Computed values

trigonal ordered AlTe0.25Se0.5S0.25 (P3m1, trigonal) by MACE-MPA-0+D3(BJ) (machine-learned potential) => K0 25 GPa
6H-ZnS (P63mc, hexagonal), -1.5% uniaxial strain along [0001] by PBE => lowest Γ-point phonon frequency excluding acoustic modes (imaginary reported as negative) 41.84 cm^-1, average high-frequency dielectric constant 5.925; vs lab value: unstrained ZnS (phase not stated): electronic permittivity = 5.17
monoclinic YAlGa4N6 (Cm, monoclinic) by PBE => calculated Eg^dir 2.130 eV
orthorhombic Y2AlSi2 (Immm, orthorhombic), +4.5% uniaxial strain along [010] by r2SCAN => longest Al bond length in the first coordination shell 2.666 Å, average lateral strain -1.005 %
tetragonal ordered PbHf0.5Ti0.5O3 (P4/mmm, tetragonal) by r2SCAN (remark: doubtful) => effective mass of electrons 0.81 m0
GaBNP (P3m1), at 15 GPa by GW (G₀W₀@PBE) => calculated Eg^dir 1.685 eV
perovskite LaVO3 (Pnma, orthorhombic), -0.5% biaxial strain in the (001) plane by PBE => cell volume per atom 12.2 Å³ per atom; vs lab value: unstrained LaVO3 (Pnma): volume = 12.11 Å³/atom (diffraction)
TaWMo2Se8 (Cm), +0.75% uniaxial strain along [001] by PBE+D3(BJ) => cell length a 25.88 Å, lattice constant b 3.313 Å, length of lattice vector c 5.796 Å, calculated density 8.149 g cm⁻³, average distance from each atom to its closest neighbor 2.543 Å, minimum first-shell coordination distance d_min of Mo 2.536 Å
CdMn5Se6 (C2/m), on the lattice of CdMn5Te6 by PBE => average distance from each atom to its closest neighbor 2.700 Å, ⟨d⟩ from the Se site to its 6 NNs 2.887 Å
GaAl4As4P (R3m) by MACE-MPA-0 (machine-learned potential) => cell volume per atom 22.9 Å³ per atom
orthorhombic Sr2OCl2 (Cmmm, orthorhombic) by WC => cell volume per atom 22.9 Å³ per atom
Mo2VSnS8 (P-6m2) by HSEsol => net magnetization 0.09 μB per atom
SnGe (P3m1), -1.2% uniaxial strain along [0001] by PBEsol => average lateral strain 0.291 %
tetragonal ordered Ga0.6Al0.4As0.6Sb0.4 (I-4m2, tetragonal), at 6 GPa by PBE => cell length a 4.082 Å, length of lattice vector c 28.76 Å, calculated density 5.070 g cm⁻³, average distance from each atom to its closest neighbor 2.471 Å, minimum first-shell coordination distance d_min of Sb 2.572 Å, longest Sb bond length in the first coordination shell 2.581 Å
BaSr2Sn3O9 (P-3m1) by MACE-MPA-0 (machine-learned potential) (remark: without LO-TO splitting) => highest phonon wavenumber at q = 0 (without LO–TO splitting) 735 cm^-1
trigonal RhCo2 (P-3m1, trigonal) by r2SCAN => average DOS within approximately ±0.2 eV of the Fermi level 1.046 states/eV per atom, avg. Fermi velocity vF 3.656 10⁵ m/s, degree of spin polarisation around EF -69.22 %, largest on-site spin moment 2.017 Bohr magnetons
Fe3Co2Mn (P4/mmm), on the lattice of Fe3Co2Pt by PBE => average DOS within approximately ±0.2 eV of the Fermi level 0.699 states/eV per atom, largest on-site spin moment 3.090 Bohr magnetons
C36 TiCo2 (P63/mmc), -2% uniaxial strain along [0001] by PBEsol => net magnetization 0.19 μB per atom
trigonal ordered Sn0.5Si0.5C (P3m1, trigonal), -2% uniaxial strain along [0001] by r2SCAN => effective mass of electrons 0.39 m0
NiAl3 (R-3m) by MACE-MPA-0 (machine-learned potential) => formation energy from the elements -0.22 eV/atom; vs lab value: NiAl3 (orthorhombic, Pnma): formation enthalpy = -36 kcal/mol, or -0.39 eV/atom (298 K)
Pb2ZrTiO6 (Imm2) by PBEsol => cell volume per atom 13.3 Å³ per atom
cubic VP (Fm-3m, cubic) by RPBE (remark: doubtful) => formation energy from the elements -0.46 eV/atom; vs lab value: VP (P63/mmc): formation enthalpy = -255.2 kJ/mol (298 K)
hexagonal NiO2 (P63/mmc, hexagonal) by LDA => cell volume per atom 10.3 Å³ per atom
FeNbS4 (P-6m2), +4.5% biaxial strain in the (0001) plane, other dimensions held by vdW-DF2 => net magnetization 0.30 μB per atom
rocksalt InSe (Fm-3m, cubic) by PBE+D3(BJ) => average DOS within approximately ±0.2 eV of the Fermi level 0.495 states/eV per atom
ZrSe2, 2D sheet by PBEsol => valence band maximum below the vacuum level 5.52 eV
TaMo3Se8, 2D sheet by r2SCAN => work function φ 5.47 eV
SnGeSi2N4 (I-4) by PBEsol => average DOS within approximately ±0.2 eV of the Fermi level 0.128 states/eV per atom
orthorhombic Cs2ZnS2 (Ibam, orthorhombic) by PET-OMat-S (machine-learned potential) (remark: without LO-TO splitting) => highest phonon wavenumber at q = 0 (without LO–TO splitting) 276 cm^-1
orthorhombic PtAu4 (Immm, orthorhombic) by r2SCAN (remark: doubtful: it includes the strain energy of another functional's geometry) => formation energy from the elements 0.03 eV/atom
trigonal ordered Mg2Ge0.5Si0.5O4 (P3m1, trigonal) by r2SCAN => formation energy from the elements -2.80 eV/atom
Sn2HfRuO6 (C2/m) by PBEsol => average DOS within approximately ±0.2 eV of the Fermi level 0.393 states/eV per atom, degree of spin polarisation around EF -61.18 %, largest on-site spin moment 1.236 Bohr magnetons